monoclinic SnZn14Cd6Mg14Se35 (Cm)
functional: HSEsol
total magnetic moment per atom: 0.00 μB per atom

rhombohedral K2Sn2O3 (R-3m)
functional: r2SCAN
total magnetic moment per atom: 0.00 μB per atom

triclinic Al6Ga4Mg3Sr4Li3N15 (P1)
functional: r2SCAN
total magnetic moment per atom: 0.00 μB per atom

rhombohedral ordered GaGeSe0.5S0.5 (R3m)
functional: r2SCAN+rVV10
total magnetic moment per atom: 0.00 μB per atom

rhombohedral CaHgSn2S6O24 (R3)
functional: r2SCANh
total magnetic moment per atom: 0.00 μB per atom

orthorhombic AlScY (Pnma)
functional: r2SCAN
total magnetic moment per atom: 0.00 μB per atom

tetragonal Cd4NiTi4 (I4/mmm)
functional: r2SCAN
remark: the magnetic order is undecided
total magnetic moment per atom: 0.00 μB per atom

TlMg24Cd7PS31 (R3m)
functional: r2SCANh
total magnetic moment per atom: 0.00 μB per atom

orthorhombic GaAuZr3 (Pmn21)
functional: r2SCAN
remark: the magnetic order is undecided
total magnetic moment per atom: 0.00 μB per atom

TlSi15As (P3m1)
functional: r2SCAN
total magnetic moment per atom: 0.00 μB per atom

orthorhombic Ir2CoTc5 (Amm2)
functional: r2SCAN
total magnetic moment per atom: 0.00 μB per atom

tetragonal CaCs2Cl4 (I4/mmm)
functional: HSEsol
total magnetic moment per atom: 0.00 μB per atom

monoclinic Al16Y7SbN24 (Pm)
functional: r2SCANh
total magnetic moment per atom: 0.00 μB per atom

triclinic AuZn4LiSi4F30 (P-1)
functional: r2SCAN
total magnetic moment per atom: 0.00 μB per atom

trigonal Pa2ZnO6 (P-31m)
functional: r2SCANh
total magnetic moment per atom: 0.00 μB per atom

tetragonal Co5GeB2 (I4/mcm)
functional: r2SCAN
remark: the magnetic order is undecided
total magnetic moment per atom: 0.00 μB per atom

α-V2CoO6 (C2/m)
functional: r2SCAN+U+rVV10
total magnetic moment per atom: 0.00 μB per atom
experiment: saturation moment per atom 0.5 μB (powder, in a saturating field, 2 K, SQUID-VSM)

orthorhombic VIn2O5 (Pna21)
functional: r2SCAN+U
remark: the magnetic order is undecided
total magnetic moment per atom: 0.12 μB per atom

NaAu (P213)
functional: r2SCAN
total magnetic moment per atom: 0.00 μB per atom

monoclinic Cu2NiLa6Ge3 (P21/m)
functional: r2SCAN
remark: the magnetic order is undecided
total magnetic moment per atom: 0.15 μB per atom

hexagonal Al5Nb12SiC6 (P-62m)
functional: r2SCAN
total magnetic moment per atom: 0.00 μB per atom

Lu3Bi5O12 (P212121)
functional: r2SCAN+U
total magnetic moment per atom: 0.00 μB per atom

tetragonal SrKI2F (P4/nmm)
functional: optB86b-vdW
total magnetic moment per atom: 0.00 μB per atom

orthorhombic Ga3Te2Se (Cmcm)
functional: r2SCAN+rVV10
total magnetic moment per atom: 0.00 μB per atom

Ni5Pt10CuZn3Al (Pm)
functional: r2SCAN
total magnetic moment per atom: 0.30 μB per atom

orthorhombic PtY2LuC (Cmcm)
functional: r2SCAN
remark: the magnetic order is undecided
total magnetic moment per atom: 0.06 μB per atom

cubic W3TaZn4Ba8O24 (Pm-3m)
functional: r2SCAN
total magnetic moment per atom: 0.00 μB per atom

orthorhombic TiMn2Sr6Ge3O18 (Pmmm)
functional: r2SCAN
total magnetic moment per atom: 0.00 μB per atom

cubic Pt3Pr3Sb4 (I-43d)
functional: r2SCAN
remark: 4f moments left out
total magnetic moment per atom: 0.00 μB per atom

RuP (P213)
functional: r2SCAN
total magnetic moment per atom: 0.00 μB per atom

rhombohedral Sn5Ga3Ir8Ta8Li3 (R3m)
functional: r2SCAN
total magnetic moment per atom: 0.00 μB per atom

tetragonal ordered Hg0.75Cd0.25S (I-42m)
functional: r2SCAN+rVV10
total magnetic moment per atom: 0.00 μB per atom